Compound  Symmetry  Theory  Remark  Result  experimental value
zinc-blende CdSe  F-43m  bond-order (force field)  -  Poisson's ratio (Hill average) 0.342; longitudinal speed of sound in a polycrystal 3.662 km/s; transverse speed of sound in a polycrystal 1.793 km/s; elastic Debye temperature 198.4 K  CdSe (P63mc): Poisson's ratio = 0.37, longitudinal speed of sound = 3.63 km/s, transverse speed of sound = 1.622 km/s (polycrystal, 295 K, ultrasonic pulse-echo), Debye temperature = 181 K
Mn  Fm-3m  PBEsol  doubtful  Poisson's ratio (Hill average) 0.306; longitudinal speed of sound in a polycrystal 7.519 km/s; transverse speed of sound in a polycrystal 3.978 km/s; elastic Debye temperature 607.3 K  Mn (A12, I-43m): Poisson's ratio = 0.236, longitudinal speed of sound = 5560 m/s, transverse speed of sound = 3280 m/s; Mn (cubic): Debye temperature = 410 K (293 K, calorimetric)
diamond-cubic Ge  -  PBEsol  -  Poisson's ratio (Hill average) 0.219; longitudinal speed of sound in a polycrystal 4.996 km/s; transverse speed of sound in a polycrystal 2.997 km/s; elastic Debye temperature 347.1 K  Poisson's ratio = 0.28, longitudinal speed of sound = 5400 m/s (low frequency), transverse speed of sound = 3.26 km/s, Debye temperature = 373 K (calorimetric)
AlGa3Sb4  P-43m  PBE  doubtful  Poisson's ratio (Hill average) 0.245; Vickers hardness (empirical estimate) 4.354 GPa; longitudinal speed of sound in a polycrystal 4.125 km/s; transverse speed of sound in a polycrystal 2.398 km/s; elastic Debye temperature 255.1 K  -
Ta  Im-3m  LDA  -  Poisson's ratio (Hill average) 0.363; longitudinal speed of sound in a polycrystal 4.294 km/s; transverse speed of sound in a polycrystal 1.993 km/s; elastic Debye temperature 259.3 K  Poisson's ratio = 0.35 (annealed), longitudinal speed of sound = 4159 m/s (293 K), transverse speed of sound = 2.03 km/s, Debye temperature = 240 K (calorimetric, limit at 0 K)
MgO  Fm-3m  PBE  -  Poisson's ratio (Hill average) 0.188; longitudinal speed of sound in a polycrystal 9.456 km/s; transverse speed of sound in a polycrystal 5.859 km/s; elastic Debye temperature 905.8 K  Poisson's ratio = 0.173 (treated as isotropic solid), longitudinal speed of sound = 9.71 km/s (Voigt-Reuss-Hill average of measured elastic constants), transverse speed of sound = 6.05 km/s (Voigt-Reuss-Hill average of measured elastic constants), Debye temperature = 946 K (periclase, single crystal)
rock-salt TiN  -  PBEsol  -  Poisson's ratio (Hill average) 0.241; longitudinal speed of sound in a polycrystal 10.00 km/s; transverse speed of sound in a polycrystal 5.839 km/s; elastic Debye temperature 917.2 K  Poisson's ratio = 0.25, longitudinal speed of sound = 9.4 km/s (Brillouin scattering), transverse speed of sound = 5.72 km/s (Brillouin scattering), Debye temperature = 636 K (B1, calorimetric, computed per mole of metal atoms, not per mole of all atoms, low-temperature specific heat)
B2 RuAl  Pm-3m  PBE  -  Poisson's ratio (Hill average) 0.278; longitudinal speed of sound in a polycrystal 6.637 km/s; transverse speed of sound in a polycrystal 3.679 km/s; elastic Debye temperature 511.8 K  Poisson's ratio = 0.28 (polycrystal, experimental column of Table 8)